With Boltzmann equation in r2SCAN+U, we obtain for WO3 (P6) (temperature: 300) an orientation-averaged phonon thermal conductivity at room temperature from r²SCAN+U Boltzmann transport calculations of 4.13 W/m-K, a lattice thermal conductivity κ_l along the lowest-conductivity direction, calculated with r²SCAN+U at room temperature of 2.20 W/m-K, a κ_L,max/κ_L,min (r2SCAN+U, 300 K) of 3.6, a mean phonon Γ/ω (r2SCAN+U, 300 K) of 2.3 % and a wave-like tunneling fraction of the lattice thermal conductivity at room temperature from the Boltzmann transport equation with r2SCAN+U of 19.56 %.

Calculations on BeWO4 (I41/amd) (temperature: 300, grain: 20) with Boltzmann equation in r2SCAN+U yield an orientation-averaged phonon thermal conductivity at room temperature from r²SCAN+U Boltzmann transport calculations of 22.88 W/m-K, a κ_lat along the lowest-conductivity axis (T = 300 K, BTE, r²SCAN+U) of 20.16 W/m-K, a ratio of maximum to minimum directional lattice thermal conductivity at room temperature from the Boltzmann transport equation with r2SCAN+U of 1.20, an average phonon linewidth-to-frequency ratio at room temperature from the Boltzmann transport equation with r2SCAN+U of 1.23 %, a wave-like tunneling fraction of the lattice thermal conductivity at room temperature from the Boltzmann transport equation with r2SCAN+U of 2.42 % and a r2SCAN+U direction-averaged lattice thermal conductivity κ_L for 20 nm grains at room temperature of 6.8 W/m-K.

When BaWO4 (I41/a) is measured, the thermal conductivity is 3 W/(m K) (single crystal, 298 K). With Boltzmann equation in r2SCAN+U, we obtain for tetragonal BaWO4 (temperature: 300) an orientation-averaged phonon thermal conductivity at room temperature from r²SCAN+U Boltzmann transport calculations of 2.56 W/m-K, a κ_lat along the lowest-conductivity axis (T = 300 K, BTE, r²SCAN+U) of 2.33 W/m-K, a ratio of maximum to minimum directional lattice thermal conductivity at room temperature from the Boltzmann transport equation with r2SCAN+U of 1.15, a mean phonon Γ/ω (r2SCAN+U, 300 K) of 2.4 % and a r2SCAN+U coherence fraction κ_C/(κ_P + κ_C) at room temperature of 8 %.

With Boltzmann equation in r2SCAN+U, we obtain for RbCoMn2O6 (P-31m) (temperature: 300) (remark: without scattering by spins) an orientation-averaged phonon thermal conductivity at room temperature from r²SCAN+U Boltzmann transport calculations of 26.57 W/m-K, a lattice thermal conductivity κ_l along the lowest-conductivity direction, calculated with r²SCAN+U at room temperature of 1.90 W/m-K and a κ_L,max/κ_L,min (r2SCAN+U, 300 K) of 20.5.

With Boltzmann equation in r2SCAN+U, we obtain for NaCuO2 (C2/m) (temperature: 300) an orientation-averaged phonon thermal conductivity at room temperature from r²SCAN+U Boltzmann transport calculations of 18.93 W/m-K, a lattice thermal conductivity κ_l along the lowest-conductivity direction, calculated with r²SCAN+U at room temperature of 5.86 W/m-K, a κ_L,max/κ_L,min (r2SCAN+U, 300 K) of 7, a mean phonon Γ/ω (r2SCAN+U, 300 K) of 1.8 % and a wave-like tunneling fraction of the lattice thermal conductivity at room temperature from the Boltzmann transport equation with r2SCAN+U of 1.11 %.

When CuAlO2 (R-3m) is measured, the thermal conductivity is 3.5 W/(m K) (delafossite, 298 K, bulk material). Calculations on delafossite CuAlO2 (R-3m) (temperature: 300, grain: 20) with Boltzmann equation in r2SCAN+U yield an orientation-averaged phonon thermal conductivity at room temperature from r²SCAN+U Boltzmann transport calculations of 59.19 W/m-K, a κ_lat along the lowest-conductivity axis (T = 300 K, BTE, r²SCAN+U) of 55.24 W/m-K, a ratio of maximum to minimum directional lattice thermal conductivity at room temperature from the Boltzmann transport equation with r2SCAN+U of 1.21, an average phonon linewidth-to-frequency ratio at room temperature from the Boltzmann transport equation with r2SCAN+U of 1.93 %, a wave-like tunneling fraction of the lattice thermal conductivity at room temperature from the Boltzmann transport equation with r2SCAN+U of 0.28 % and a r2SCAN+U direction-averaged lattice thermal conductivity κ_L for 20 nm grains at room temperature of 16.5 W/m-K.

Calculations on CrHfSbO6 (P-31c) (temperature: 300) with Boltzmann equation in r2SCAN+U (remark: without scattering by spins) yield an orientation-averaged phonon thermal conductivity at room temperature from r²SCAN+U Boltzmann transport calculations of 20.35 W/m-K, a lattice thermal conductivity κ_l along the lowest-conductivity direction, calculated with r²SCAN+U at room temperature of 20.3 W/m-K and a ratio of maximum to minimum directional lattice thermal conductivity at room temperature from the Boltzmann transport equation with r2SCAN+U of 1.01.

Calculations on Na3AgCu4O8 (C2/m) (temperature: 300) with Boltzmann equation in r2SCAN+U yield an orientation-averaged phonon thermal conductivity at room temperature from r²SCAN+U Boltzmann transport calculations of 9.63 W/m-K, a lattice thermal conductivity κ_l along the lowest-conductivity direction, calculated with r²SCAN+U at room temperature of 2.33 W/m-K, a κ_L,max/κ_L,min (r2SCAN+U, 300 K) of 10.3, a mean phonon Γ/ω (r2SCAN+U, 300 K) of 2.2 % and a wave-like tunneling fraction of the lattice thermal conductivity at room temperature from the Boltzmann transport equation with r2SCAN+U of 5.13 %.

With Boltzmann equation in r2SCAN+U, we obtain for HgNiPtO4 (P4122) (temperature: 300, grain: 50) (remark: without scattering by spins) an orientation-averaged phonon thermal conductivity at room temperature from r²SCAN+U Boltzmann transport calculations of 2.86 W/m-K, a κ_lat along the lowest-conductivity axis (T = 300 K, BTE, r²SCAN+U) of 2.66 W/m-K, a ratio of maximum to minimum directional lattice thermal conductivity at room temperature from the Boltzmann transport equation with r2SCAN+U of 1.23 and a r2SCAN+U direction-averaged lattice thermal conductivity κ_L for 50 nm grains at room temperature of 1.8 W/m-K.

In experiments on LiCoO2 (R-3m), the thermal conductivity is 4 W/(m K) (polycrystal, 280 K, steady-state). With Boltzmann equation in r2SCAN+U, we obtain for HT-LiCoO2 (temperature: 300) an orientation-averaged phonon thermal conductivity at room temperature from r²SCAN+U Boltzmann transport calculations of 30.20 W/m-K, a lattice thermal conductivity κ_l along the lowest-conductivity direction, calculated with r²SCAN+U at room temperature of 8.42 W/m-K, a κ_L,max/κ_L,min (r2SCAN+U, 300 K) of 4.9, a mean phonon Γ/ω (r2SCAN+U, 300 K) of 1.4 % and a wave-like tunneling fraction of the lattice thermal conductivity at room temperature from the Boltzmann transport equation with r2SCAN+U of 1.00 %.

Calculations on KMoO2 (R-3m) (temperature: 300) with Boltzmann equation in r2SCAN+U (remark: without scattering by spins) yield an orientation-averaged phonon thermal conductivity at room temperature from r²SCAN+U Boltzmann transport calculations of 12.92 W/m-K, a lattice thermal conductivity κ_l along the lowest-conductivity direction, calculated with r²SCAN+U at room temperature of 6.52 W/m-K and a κ_L,max/κ_L,min (r2SCAN+U, 300 K) of 2.5.

With Boltzmann equation in r2SCAN+U, we obtain for Cs7TlNi8Cr12O48 (R3) (temperature: 300) (remark: without scattering by spins) an orientation-averaged phonon thermal conductivity at room temperature from r²SCAN+U Boltzmann transport calculations of 0.91 W/m-K, a κ_lat along the lowest-conductivity axis (T = 300 K, BTE, r²SCAN+U) of 0.89 W/m-K and a ratio of maximum to minimum directional lattice thermal conductivity at room temperature from the Boltzmann transport equation with r2SCAN+U of 1.07.